With DFT-LDA, we obtain for NiPt3Ti4Ge4 (space group P-4m2, #115) a calculated width of the largest electronic gap close to EF of 0.703 eV and a calculated energy separation between the highest filled and lowest empty states of 0.703 eV.
With HSE, we obtain for Al6P5As (space group C222) a calculated width of the largest electronic gap close to EF of 2.146 eV and a calculated energy separation between the highest filled and lowest empty states of 2.146 eV.
With DD-r2SCANH, we obtain for a Zr substitutional on Ti (Zr_Ti) in TiHfN2O (space group I4mm, #107) (1 in 5) a calculated width of the largest electronic gap close to EF of 2.477 eV and a calculated energy separation between the highest filled and lowest empty states of 2.477 eV.
Calculations on a Cr substitutional on vanadium (Cr_V) in VCa3N3 (space group Cmcm, #63) (1 in 4) with TASK yield a calculated width of the largest electronic gap close to EF of 0.729 eV and a calculated energy separation between the highest filled and lowest empty states of 0.729 eV.
Calculations on a neutral Mg-site vacancy (V_Mg) in Mg2CaS3 (space group Immm, #71) (30-atom cell) with HSE (remark: doubtful: the moment doesn't fit the electron count, so bands are partly filled on this k-mesh) yield a calculated width of the largest electronic gap close to EF of 3.834 eV, a calculated energy separation between the highest filled and lowest empty states of 0.000 eV, a M_tot per cell of 1.749 μB and a max. atomic spin moment ms of 0.266 μB.
With CAM-B3LYP, we obtain for Ga2Ru3La5 (space group I213, #199) (remark: doubtful) a calculated width of the largest electronic gap close to EF of 1.968 eV and a calculated energy separation between the highest filled and lowest empty states of 1.968 eV.
With HSE, we obtain for neutral Cu at an interstitial site (Cu_i) in Al4In4As3Sb5 (space group Cm, #8) (32-atom cell) a calculated width of the largest electronic gap close to EF of 0.623 eV and a calculated energy separation between the highest filled and lowest empty states of 0.000 eV.
Calculations on SiO2 (space group Ibam, #72) with GLLB-SC yield a calculated width of the largest electronic gap close to EF of 9.841 eV and a calculated energy separation between the highest filled and lowest empty states of 9.841 eV. Experiment gives SiO2 (quartz, P3121) a band gap of 9.0 eV (approximate).
With r²SCAN, we obtain for a Sn substitutional on Ga (Sn_Ga) in GaCuBr4 (space group I-4, #82) (12.5% Sn) a calculated width of the largest electronic gap close to EF of 1.521 eV and a calculated energy separation between the highest filled and lowest empty states of 0.338 eV.
With GW (G₀W₀@r2SCAN), we obtain for a Bi substitutional on As (Bi_As) in SnBe2SiAs4 (space group I-4, #82) (12.5% Bi) a calculated width of the largest electronic gap close to EF of 0.912 eV and a calculated energy separation between the highest filled and lowest empty states of 0.912 eV.
With HSE06+D3(BJ), we obtain for Pt3SnSe8 (space group C2/m, #12) a calculated width of the largest electronic gap close to EF of 0.386 eV and a calculated energy separation between the highest filled and lowest empty states of 0.386 eV.
With HSE, we obtain for Al2Ga6P2SiSb5 (space group Amm2, #38) (far pair) a calculated width of the largest electronic gap close to EF of 0.601 eV and a calculated energy separation between the highest filled and lowest empty states of 0.000 eV.
Calculations on Pd3CaBa2O6 (space group Fmmm, #69) with DD-r2SCANH yield a calculated width of the largest electronic gap close to EF of 3.583 eV and a calculated energy separation between the highest filled and lowest empty states of 3.583 eV.
Calculations on VMgO3 (space group Cmcm, #63) with r2SCAN+D3(BJ)-ATM yield a calculated width of the largest electronic gap close to EF of 1.989 eV and a calculated energy separation between the highest filled and lowest empty states of 1.839 eV.
With r²SCAN, we obtain for a Cs substitutional on Rb (Cs_Rb) in PdRb2Se2 (space group Immm, #71) (1 in 16) a calculated width of the largest electronic gap close to EF of 1.096 eV and a calculated energy separation between the highest filled and lowest empty states of 1.096 eV.
With optB88-vdW, we obtain for a Sb substitutional on Se (Sb_Se) (site 1 of 2) in InScSe2 (space group R3m, #160) (1 in 26) a calculated width of the largest electronic gap close to EF of 0.217 eV and a calculated energy separation between the highest filled and lowest empty states of 0.000 eV.
With HSE, we obtain for a F substitutional on O (F_O) in RhCs4O4 (space group I4/m, #87) (1 in 16) (remark: not the ground state) a calculated width of the largest electronic gap close to EF of 1.663 eV, a calculated energy separation between the highest filled and lowest empty states of 1.663 eV and a max. atomic spin moment ms of 1.546 μB.
Calculations on Cl substituting for O in Sn2CN2O (space group Pccn) (1 in 8) with HSE yield a calculated width of the largest electronic gap close to EF of 1.036 eV, a calculated energy separation between the highest filled and lowest empty states of 1.036 eV, a M_tot per cell of 1 μB and a max. atomic spin moment ms of 0.073 μB.
With r²SCAN, we obtain for Al7GaP7As (space group Cm, #8) a calculated width of the largest electronic gap close to EF of 1.820 eV and a calculated energy separation between the highest filled and lowest empty states of 1.820 eV.
With HSE, we obtain for BeZnSe2 (space group P-4m2) a calculated width of the largest electronic gap close to EF of 3.523 eV and a calculated energy separation between the highest filled and lowest empty states of 3.523 eV.
With HISS, we obtain for Mo2Cu3O9 (space group P-1, #2) a calculated width of the largest electronic gap close to EF of 4.014 eV, a calculated energy separation between the highest filled and lowest empty states of 4.014 eV and a max. atomic spin moment ms of 0.788 μB. When Mo2Cu3O9 (monoclinic P2_1/m, P21/m) is measured, the ordered moment is 0.69 μB (for Cu, 1.6 K, neutron powder diffraction).
With DFT-LDA, we obtain for ZnTe (space group P6422) a calculated width of the largest electronic gap close to EF of 0.384 eV and a calculated energy separation between the highest filled and lowest empty states of 0.384 eV. Measurements on ZnTe (F-43m) find a band gap of 2.3 eV (300 K).
Calculations on a Mg substitutional on Li (Mg_Li) in Cu2LiKBr4 (space group I222, #23) (1 in 4) with HSE yield a calculated width of the largest electronic gap close to EF of 2.880 eV and a calculated energy separation between the highest filled and lowest empty states of 0.000 eV.
With DD-RSH-CAM, we obtain for Re substituting for Pb in β-PbO (space group Pbcm) (1 in 16) (remark: doubtful) a calculated width of the largest electronic gap close to EF of 1.008 eV. As measured, undoped PbO (massicot, Pbcm) has a band gap of 2.8 eV.